{"formula": "GeSi5(11-20)", "sg": "P3m1, No. 156", "case": "7.7 Å thick hydrogen-passivated film", "xc": "LDA", "electron affinity [eV]": 3.43}
{"formula": "BaCl2", "case": "(10-10) film, about 14 Å thick", "xc": "PBEsol+SOC", "electron affinity [eV]": 2.27}
{"formula": "BiSb3Se4Te2", "sg": "Pm, No. 6", "case": "two-dimensional crystal, 1L", "xc": "r2SCAN", "electron affinity [eV]": 4.56}
{"formula": "alpha-PbO2-type stannic oxide(001)", "sg": "Pbcn, No. 60", "case": "d_slab = 7.9 Å", "xc": "PBEsol", "electron affinity [eV]": 6.57, "experimental value": "SnO2 (rutile, P42/mnm): electron affinity 4.5 eV (approximate, from conduction band minimum versus vacuum)"}
{"formula": "ordered SrZr0.5Ti0.5O3(100)", "sg": "I4/m, No. 87", "case": "d_slab = 5.6 Å", "xc": "PBEsol", "electron affinity [eV]": 1.78}
{"formula": "2H-aluminium nitride(10-10)", "case": "d_slab = 16.2 Å", "xc": "HSE06@PBE", "electron affinity [eV]": 2.54, "experimental value": "AlN (wurtzite, P63mc): electron affinity 1.9 eV (298 K)"}
{"formula": "ZrTiO4", "sg": "P2/c", "case": "(001) surface, 10.2 Å film", "xc": "HSE06", "electron affinity [eV]": 3.22}
{"formula": "ordered In0.2Al0.8Sb(11-20)", "sg": "R3m, No. 160", "case": "d_slab = 4.5 Å", "xc": "revPBE", "electron affinity [eV]": 3.36}
{"formula": "ordered Mg0.4Hg0.2Zn0.4Te(11-20)", "sg": "R3m, No. 160", "case": "d_slab = 9.0 Å", "xc": "revPBE+D3(BJ)", "electron affinity [eV]": 3.72}
{"formula": "Al2NP", "sg": "P3m1", "case": "(11-20) surface, 7.0 Å film", "xc": "HSEsol", "electron affinity [eV]": 3.51}
{"formula": "boron nitride", "sg": "Fmm2, No. 42", "case": "two-dimensional crystal, 1L", "xc": "HSE03", "electron affinity [eV]": 1.07, "experimental value": "BN (cubic, F-43m): electron affinity -0.3 eV"}
{"formula": "HgZnTe2", "sg": "R3m", "case": "(11-20) surface, 4.4 Å film", "xc": "PBE+D3", "electron affinity [eV]": 3.48}
{"formula": "Cd2SeTe", "sg": "P3m1", "case": "(11-20) surface, 4.5 Å film", "xc": "r2SCAN", "electron affinity [eV]": 3.39}
{"formula": "CdHg2SeTe2(11-20)", "sg": "P3m1, No. 156", "case": "d_slab = 6.9 Å", "xc": "PBE", "electron affinity [eV]": 4.22}
{"formula": "ordered Bi3SbSe5.5S0.5", "case": "two-dimensional crystal", "xc": "PBEsol+D3(BJ)", "electron affinity [eV]": 5.20}
{"formula": "ordered Hf0.5Zr0.5O2(110)", "sg": "I4_1/a, No. 88", "case": "d_slab = 3.5 Å", "xc": "PBE", "electron affinity [eV]": 2.66}
{"formula": "β-gallium(II) selenide", "sg": "P6_3/mmc, No. 194", "case": "two-dimensional crystal, layer count 2", "xc": "PBE+D3(BJ)+SOC", "electron affinity [eV]": 3.93, "experimental value": "GaSe (phase not stated): electron affinity 3.35 eV"}
{"formula": "β-Ge3N4", "sg": "P63/m", "case": "(0001) surface, 7.8 Å film", "xc": "PBEsol", "electron affinity [eV]": 5.37}
{"formula": "α-quartz SiO2", "sg": "P3221", "case": "(10-10) surface, 7.1 Å film", "xc": "PBE+D3(BJ)", "remark": "doubtful: the cell's symmetry or starting geometry may have kept it from a lower structure", "electron affinity [eV]": 5.25, "experimental value": "SiO2 (amorphous): electron affinity 0.9 eV (298 K)"}
{"formula": "AgCuCl2(11-20)", "sg": "P3m1, No. 156", "case": "d_slab = 3.9 Å", "xc": "PBE", "electron affinity [eV]": 3.73}
{"formula": "sodium yttrium chloride(11-20)", "sg": "R-3, No. 148", "case": "d_slab = 7.0 Å", "xc": "HSE06@PBE", "electron affinity [eV]": 2.05}
{"formula": "wurtzite cadmium(II) sulfide(11-20)", "sg": "P6_3mc, No. 186", "case": "d_slab = 4.1 Å", "xc": "PBE+D3", "electron affinity [eV]": 3.60, "experimental value": "CdS (P63mc): electron affinity 4.66 eV (photoemission ionisation energy minus band gap)"}
{"formula": "ordered AlSe0.5S0.5", "case": "two-dimensional crystal", "xc": "LDA", "electron affinity [eV]": 4.05}
{"formula": "cinnabar mercuric telluride(10-10)", "case": "d_slab = 13.7 Å", "xc": "HSE06@PBE", "electron affinity [eV]": 3.92, "experimental value": "HgTe (F-43m): electron affinity 5.5 eV"}
{"formula": "zinc silicon nitride(11-20)", "sg": "R3m, No. 160", "case": "d_slab = 6.1 Å", "xc": "PBE", "electron affinity [eV]": 4.24}
{"formula": "ordered Ga0.5Al0.5P(110)", "sg": "Pmc2_1, No. 26", "case": "d_slab = 10.0 Å", "xc": "PBE+D3", "electron affinity [eV]": 3.89}
{"formula": "scandium(III) oxide(11-20)", "sg": "P-3m1, No. 164", "case": "d_slab = 10.1 Å", "xc": "PBE", "electron affinity [eV]": 1.52}
{"formula": "β-trisilicon tetranitride(0001)", "sg": "P6_3/m, No. 176", "case": "d_slab = 7.3 Å", "xc": "PBE", "electron affinity [eV]": 3.91, "experimental value": "Si3N4 (amorphous): electron affinity 2.1 eV"}
{"formula": "SnPbO2", "sg": "P4/nmm, No. 129", "case": "two-dimensional crystal, layer count 4", "xc": "rev-vdW-DF2", "electron affinity [eV]": 4.03}
{"formula": "2H-carborundum(10-10)", "sg": "P6_3mc, No. 186", "case": "13.3 Å thick hydrogen-passivated film", "xc": "HSE06", "electron affinity [eV]": 1.97}
{"formula": "B2AlN3(100)", "sg": "I-4m2, No. 119", "case": "d_slab = 4.1 Å", "xc": "PBE", "electron affinity [eV]": 5.17}
{"formula": "Ga2S2Se(010)", "sg": "Cc, No. 9", "case": "d_slab = 6.6 Å", "xc": "rev-vdW-DF2", "electron affinity [eV]": 4.09}